platinum diselenide (PtSe₂) (space group R3̄m, #166); r2SCAN-L; calculated band gap 0.25 eV [experimental value: PtSe2 (1T, P-3m1): band gap 0.62 eV (film, bilayer, scanning tunneling spectroscopy)]
Li2GaBS4 (space group I-4); HISS; calculated band gap 4.42 eV
Al4As3Sb (space group P3m1), on the lattice of Ga4As3Sb; HSE; calculated band gap 1.34 eV
AgIn2S3I (space group Cm); DD-r2SCANH; calculated band gap 2.30 eV
CdAl₂GeN₄ (space group I4̄2m, #121); r2SCANh; calculated band gap 3.31 eV
B3P2Sb (space group Imm2), at 4 GPa; r²SCAN; calculated band gap 0.69 eV
ScInS₂ (space group R3̄m, #166); HSE; calculated band gap 0.82 eV
gallium (Ga) (space group Cmcm, #63), at 9 GPa; mTASK; calculated band gap 0.00 eV [experimental value: Ga (Cmce) at ambient pressure: band gap 0 eV (a metal, no gap)]
CsK₂Br₃ (space group P3̄m1, #164); DD-RSH-CAM; calculated band gap 7.50 eV
HfZrTaNbGe₂ (space group C2/c, #15); AM05; calculated band gap 0.00 eV
beta-MoNi₄, +3% biaxial strain in the (001) plane; HISS; calculated band gap 0.00 eV [experimental value: unstrained MoNi4 (I4/m): band gap 0 eV (metallic, no gap)]
Ta₂NbSi (space group Ama2, #40), +1% biaxial strain in the (010) plane, other dimensions held; HSE; calculated band gap 0.00 eV
PbSn (space group P6̄m2, #187); HLE17; calculated band gap 0.00 eV
cubic Mn₂RuSn (space group F4̄3m, #216); LDA (VWN); calculated band gap 0.00 eV
BaMgAsCl (space group P4/nmm); HSE; calculated band gap 2.20 eV
Zn₅MgS₆ (space group C2/m, #12); HSE; calculated band gap 1.25 eV
LiO₈ (space group Cm, #8), +1.5% shear strain between [010] and [100]; MN15-L; calculated band gap 0.00 eV
RhNbO₄ (space group I4₁md, #109); DD-RSH-CAM+SOC; calculated band gap 3.19 eV
aluminum monoxycarbide (Al₂CO) (space group P4̄m2, #115); revM11; calculated band gap 7.19 eV
Cu₄Zr₂Se₃S₃ (space group Cm, #8), -4.5% biaxial strain in the (001) plane, other dimensions held; MN15; calculated band gap 2.46 eV
GaAlN₂ (space group R3̄m, #166), +1.5% uniaxial strain along [0001]; HSE; calculated band gap 3.23 eV
yttrium fluorosulfide (YSF) (space group Pnma, #62); HSE; calculated band gap 4.22 eV
NbW₃ (space group Pm3̄n, #223); HISS; calculated band gap 0.00 eV
TaMoCN (space group R3m, #160), on the lattice of TaNbCN; GGA-PBEsol; calculated band gap 0.00 eV